Computed values

## ordered AlSe$_{0.25}$S$_{0.75}$ (#156)
r2SCAN results
hole mass (harmonic mean over directions): 0.584 m_e

## TiVSi2 (Immm)
PW91 results
density of states within about 0.2 eV of the Fermi level: 0.636 states/eV per atom
mean Fermi velocity: 4.121 10⁵ m/s

## Ag5CuGaSn (Pmm2)
CHGNet 0.3.0 (machine-learned potential) results
volume: 17.8 Å³/atom

## MoN$_{4}$Zr$_{3}$ (#65)
PET-OMat-S (machine-learned potential) results
shear modulus (Hill average): 112.9 GPa
Young's modulus (Hill average): 294.8 GPa
Poisson's ratio (Hill average): 0.306
longitudinal speed of sound in a polycrystal: 7.279 km/s
transverse speed of sound in a polycrystal: 3.849 km/s
elastic Debye temperature: 566.0 K

## CrMoO6, sheet, +0.5% biaxial strain in its plane
PBEsol results
hole mass (harmonic mean over directions): 1.222 m_e
energy relative to the unstrained cell: -0.019 meV/atom
mean in-plane stress, positive in tension: 0.400 N/m

## ordered Hf$_{0.5}$Zr$_{0.5}$Cl$_{4}$ (#3), (001) biaxial strain, ε = +3%
PET-OMAD-S+D3(BJ) (machine-learned potential) results
energy relative to the unstrained cell: 4.773 meV/atom
mean in-plane stress, positive in tension: 0.893 GPa

## Cd$_{2}$O$_{4}$SnZn (#25)
PBEsol results
remark: doubtful: it includes the strain energy of another functional's geometry
formation energy: -1.17 eV/atom

## Hf$_{2}$N$_{4}$TiZr (#65), pressure: 8 GPa
PBE results
density of states within about 0.2 eV of the Fermi level: 0.349 states/eV per atom

## Cu$_{2}$FeS$_{4}$Sn (#42)
WC results
largest spin moment on one atom: 3.190 μB

## cubic perovskite O$_{3}$SrZr
r2SCAN results
remark: without LO-TO splitting
highest zone-center phonon frequency: 566 cm-1

## Fe2OSe (Cmmm), -1% biaxial strain in the (001) plane
optB86b-vdW+U results
computed band gap: 0.83 eV

## GeNi$_{2}$Pt$_{2}$Si$_{3}$ (#6)
PET-OMat-S (machine-learned potential) results
lowest optical phonon at the zone centre (negative if imaginary): 82.68 cm⁻¹

## ordered Mg$_{0.5}$Zn$_{0.5}$Te (#65)
PBE results
volume: 33.5 Å³/atom

## As$_{2}$Fe$_{2}$LiZn (#99)
PBEsol results
volume: 13.9 Å³/atom

## MoS$_{2}$Te$_{2}$W (#187), (0001) biaxial strain, ε = -1.5%
PBE+D3(BJ) results
energy relative to the unstrained cell: 7.045 meV/atom
mean in-plane stress, positive in tension: -3.666 GPa

## CuAu-type CuInS$_{2}$
PBEsol results
remark: without LO-TO splitting
highest zone-center phonon frequency: 301 cm-1
lab value: CuInS2 (I-42d): highest zone-centre phonon = 328 cm⁻¹ (infrared spectroscopy)